Simulation summary

- HfCuIr2Co2Al2 in P-4m2: r2SCAN atomic volume 13.4 Å^3/atom
- wolframite NiWO4, at 4 GPa: HSE06 computed Eg 3.26 eV; vs expt.: NiWO4 (wolframite, P2/c) at ambient pressure: band gap 2.97 eV
- monoclinic Ni7Cu2 in C2/m: PBEsol+SOC density of states within about 0.2 eV of the Fermi energy 1.504 states/eV per atom, highest spin magnetic moment among all atomic sites 0.523 Bohr magnetons, max. abs. orbital moment on a single atom 0.049 Bohr magnetons
- monoclinic ZrTaSnS6 in Cm, under biaxial strain of +1% in the (001) plane: HSE06+D3(BJ) density of states within about 0.2 eV of the Fermi energy 0.171 states/eV per atom
- ZnS in P63mc, at 2.5 GPa: HSE06 computed Eg 3.47 eV; vs expt.: ZnS (sphalerite, F-43m) at ambient pressure: band gap 3.67 eV
- monoclinic PbCrF4 in C2/m: optPBE-vdW atomic volume 16.2 Å^3/atom
- trigonal Ca3Zn2Ga in P-3m1: r2SCAN formation energy -0.32 eV atom⁻¹
- monoclinic C4H10N12O8 in C2/c, at 1.5 GPa: r2SCAN+D3(BJ) atomic volume 9.1 Å^3/atom; vs expt.: C4H10N12O8 (C2/c) at ambient pressure: volume 10.27 Å³/atom (296 K, diffraction)